## rhombohedral BeCd<sub>2</sub>Zn<sub>2</sub>Te<sub>5</sub> [R3m]
DFT-PBEsol results
remark: without LO-TO splitting
top optical phonon: 468 cm-1

## orthorhombic SiC [I2<sub>1</sub>2<sub>1</sub>2<sub>1</sub>], (001) biaxial strain, ε = +1%
DFT-r2SCAN results
remark: without LO-TO splitting
top optical phonon: 832 cm-1
observed: unstrained SiC (3C (zinc blende), F-43m): highest zone-centre phonon 797.5 cm⁻¹ (292 K, FTIR reflectance)